{"compound": "monoclinic InAl₂As₃", "space_group": "Cc, #9", "system": "Ge substituting for In (Ge_In), 1 in 8", "method": "DFT-HSE06", "calculated width of the largest electronic gap close to E_F [eV]": 1.396, "calculated E_gap (HOMO-LUMO) [eV]": 0.000}
{"compound": "monoclinic Mg₅P₈", "space_group": "C2/m, #12", "system": "Ca substituting for Mg (Ca_Mg) (site 3 of 3), 1 in 10", "method": "TASK", "calculated width of the largest electronic gap close to E_F [eV]": 1.529, "calculated E_gap (HOMO-LUMO) [eV]": 1.529}
{"compound": "Cs2Al2P2O9", "space_group": "P-1", "system": "neutral O vacancy (site 4 of 5), 45-atom cell", "method": "DFT-HSE06", "calculated width of the largest electronic gap close to E_F [eV]": 5.373, "calculated E_gap (HOMO-LUMO) [eV]": 5.373}
{"compound": "rhombohedral ordered Sc₀.₂₅In₀.₅Ga₀.₂₅N", "space_group": "R3m, #160", "method": "TM", "calculated width of the largest electronic gap close to E_F [eV]": 1.295, "calculated E_gap (HOMO-LUMO) [eV]": 1.295}
{"compound": "NaC4N3", "space_group": "P-1", "system": "B substituting for C (site 2 of 4), 3.12% B", "method": "GW (G0W0 from r2SCAN)", "calculated width of the largest electronic gap close to E_F [eV]": 4.160, "calculated E_gap (HOMO-LUMO) [eV]": 2.679}
{"compound": "NaLiTe", "space_group": "Pnma", "system": "Br substituting for Te, 1 in 8", "method": "TASK", "calculated width of the largest electronic gap close to E_F [eV]": 3.500, "calculated E_gap (HOMO-LUMO) [eV]": 0.162}
{"compound": "rhombohedral Zn₃Al₂Se₆", "space_group": "R3, #146", "system": "Sc substituting for Al (Sc_Al) (site 1 of 2), 1 in 8", "method": "DFT-HSE06", "calculated width of the largest electronic gap close to E_F [eV]": 2.810, "calculated E_gap (HOMO-LUMO) [eV]": 2.810}
{"compound": "monoclinic ordered HgIn₀.₅Al₀.₅Cl₂", "space_group": "Cm, #8", "system": "neutral Cl vacancy defect (Vac_Cl) (site 3 of 3), 32-atom cell", "method": "DFT-HSE06", "calculated width of the largest electronic gap close to E_F [eV]": 1.000, "calculated E_gap (HOMO-LUMO) [eV]": 0.000}
{"compound": "chalcopyrite copper aluminum disulfide", "system": "Pd substituting for Al (Pd_Al), 1 in 8", "lab value": "undoped CuAlS2 (I-42d): band gap 3.45 eV", "method": "DD-r2SCANH", "remark": "doubtful: the run may have ended in a false, metastable or unconverged electronic or spin state", "calculated width of the largest electronic gap close to E_F [eV]": 2.304, "calculated E_gap (HOMO-LUMO) [eV]": 0.000, "net magnetic moment of the simulation cell (spin only) [μ_B]": 1, "largest single-site spin moment (m_max) [μ_B]": 0.432}
{"compound": "monoclinic lanthanum niobate", "space_group": "P2/c, #13", "system": "neutral Cu interstitial defect (Cuᵢ), 24-atom cell", "lab value": "undoped LaNbO4 (monoclinic fergusonite, C2/c): band gap 4.35 eV (powder, UV-vis diffuse reflectance)", "method": "DFT-r2SCAN", "calculated width of the largest electronic gap close to E_F [eV]": 2.189}
{"compound": "InAl3B2As6", "space_group": "P1", "method": "DFT-HSE06", "calculated width of the largest electronic gap close to E_F [eV]": 0.618, "calculated E_gap (HOMO-LUMO) [eV]": 0.618}
{"compound": "triclinic AuSbS₂", "space_group": "P1̄, #2", "system": "Cd substituting for Sb (Cd_Sb), 1 in 8", "method": "DFT-PBEsol", "calculated width of the largest electronic gap close to E_F [eV]": 0.691, "calculated E_gap (HOMO-LUMO) [eV]": 0.000}
{"compound": "trigonal Pb₂CdSTe₂", "space_group": "P3̄m1, #164", "method": "MN15-L", "calculated width of the largest electronic gap close to E_F [eV]": 0.609, "calculated E_gap (HOMO-LUMO) [eV]": 0.609}
{"compound": "hexagonal SnSSe", "space_group": "P6₃mc, #186", "system": "neutral Se vacancy defect (Vac_Se), 24-atom cell", "lab value": "SnSSe (alloy, P-3m1): band gap 1.59 eV (nanostructure, diffuse reflectance)", "method": "r2SCAN+rVV10", "calculated width of the largest electronic gap close to E_F [eV]": 0.459, "calculated E_gap (HOMO-LUMO) [eV]": 0.459}
{"compound": "NaTl2AlF6", "space_group": "Fm-3m", "method": "CAM-B3LYP", "calculated width of the largest electronic gap close to E_F [eV]": 8.611, "calculated E_gap (HOMO-LUMO) [eV]": 8.611}
{"compound": "Sr2CrN3", "space_group": "P-1", "system": "Ba substituting for Sr (site 1 of 2), 1 in 12", "method": "DFT-r2SCAN", "calculated width of the largest electronic gap close to E_F [eV]": 0.953, "calculated E_gap (HOMO-LUMO) [eV]": 0.953}
{"compound": "perovskite lanthanum lutetium oxide", "system": "Ti substituting for Lu (Ti_Lu), 1 in 8", "lab value": "LaLuO3 (Pnma): optical gap 5.6 eV (at an unstated temperature, on a single crystal)", "method": "DD-RSH-CAM", "remark": "doubtful", "calculated width of the largest electronic gap close to E_F [eV]": 5.084}
{"compound": "hexagonal BaSi₄O₉", "space_group": "P6̄c2, #188", "method": "GAM", "calculated width of the largest electronic gap close to E_F [eV]": 4.468, "calculated E_gap (HOMO-LUMO) [eV]": 4.468}
{"compound": "triclinic LiFeO₃", "space_group": "P1, #1", "system": "Co substituting for Fe (Co_Fe) (site 2 of 2), 1 in 6", "method": "r2SCAN+rVV10", "remark": "not the ground state", "calculated width of the largest electronic gap close to E_F [eV]": 0.423, "calculated E_gap (HOMO-LUMO) [eV]": 0.423}
{"compound": "rhombohedral magnesium cyanamide", "space_group": "R3̄m, #166", "method": "DFT-HSE06", "calculated width of the largest electronic gap close to E_F [eV]": 5.055, "calculated E_gap (HOMO-LUMO) [eV]": 5.055}
{"compound": "rhombohedral SbSeCl", "space_group": "R3̄m, #166", "method": "DFT (LDA)", "calculated width of the largest electronic gap close to E_F [eV]": 0.591, "calculated E_gap (HOMO-LUMO) [eV]": 0.591}
{"compound": "tetragonal ordered Mg₀.₂₅Cd₀.₂₅Hg₀.₅S", "space_group": "I4̄2m, #121", "method": "DFT-HSE06", "calculated width of the largest electronic gap close to E_F [eV]": 1.749, "calculated E_gap (HOMO-LUMO) [eV]": 1.749}
{"compound": "orthorhombic BaCa₂MgSe₄", "space_group": "Cmcm, #63", "system": "Te substituting for Se (Te_Se) (next to 4 Ca), 1 in 16", "method": "B1WC", "calculated width of the largest electronic gap close to E_F [eV]": 2.703, "calculated E_gap (HOMO-LUMO) [eV]": 2.703}
{"compound": "triclinic TiN₃Cl₃", "space_group": "P1̄, #2", "system": "S substituting for Cl (S_Cl) (site 2 of 3), 1 in 12", "method": "HSE06+D3(BJ)", "calculated width of the largest electronic gap close to E_F [eV]": 1.982, "calculated E_gap (HOMO-LUMO) [eV]": 1.982, "net magnetic moment of the simulation cell (spin only) [μ_B]": 1, "largest single-site spin moment (m_max) [μ_B]": 0.608}
{"compound": "AgBC4N4", "space_group": "P-43m", "system": "Te substituting for B, 1 in 4", "method": "RS-DDH", "remark": "doubtful", "calculated width of the largest electronic gap close to E_F [eV]": 3.688}
{"compound": "CaZrF6", "space_group": "Cmme", "system": "neutral Ca-on-Zr antisite, 32-atom cell", "method": "DFT-HSE06", "remark": "doubtful: the cell's symmetry or starting geometry may have kept it from a lower structure", "calculated width of the largest electronic gap close to E_F [eV]": 7.369, "calculated E_gap (HOMO-LUMO) [eV]": 0.355, "largest single-site spin moment (m_max) [μ_B]": 0.403}
{"compound": "monoclinic ordered Cd₀.₇₅Zn₀.₂₅S₀.₂₅Se₀.₇₅", "space_group": "Pm, #6", "system": "neutral S vacancy defect (Vac_S), 32-atom cell", "method": "DFT-HSE06", "calculated width of the largest electronic gap close to E_F [eV]": 1.924, "calculated E_gap (HOMO-LUMO) [eV]": 1.924}
{"compound": "monoclinic Cd₅ZnS₂Se₄", "space_group": "Cm, #8", "method": "DFT-HSE06", "calculated width of the largest electronic gap close to E_F [eV]": 1.773, "calculated E_gap (HOMO-LUMO) [eV]": 1.773}
{"compound": "triclinic ScSbSe₂Te", "space_group": "P1, #1", "method": "HSE06+D3(BJ)", "calculated width of the largest electronic gap close to E_F [eV]": 1.076, "calculated E_gap (HOMO-LUMO) [eV]": 1.076}
{"compound": "trigonal PdTl₂F₆", "space_group": "P3̄m1, #164", "system": "In substituting for Tl (In_Tl), 1 in 6", "method": "HSE12", "calculated width of the largest electronic gap close to E_F [eV]": 3.129, "calculated E_gap (HOMO-LUMO) [eV]": 3.129}
{"compound": "monoclinic ordered Ga₀.₅Al₁.₅BP₃", "space_group": "C2, #5", "system": "Te substituting for P (Te_P) (next to 2 Al and 2 B), 1 in 18", "method": "optB86b-vdW", "calculated width of the largest electronic gap close to E_F [eV]": 0.701, "calculated E_gap (HOMO-LUMO) [eV]": 0.000}
{"compound": "tetragonal Rb₂HgO₂", "space_group": "I4/mmm, #139", "method": "HSE12", "calculated width of the largest electronic gap close to E_F [eV]": 4.082, "calculated E_gap (HOMO-LUMO) [eV]": 4.082}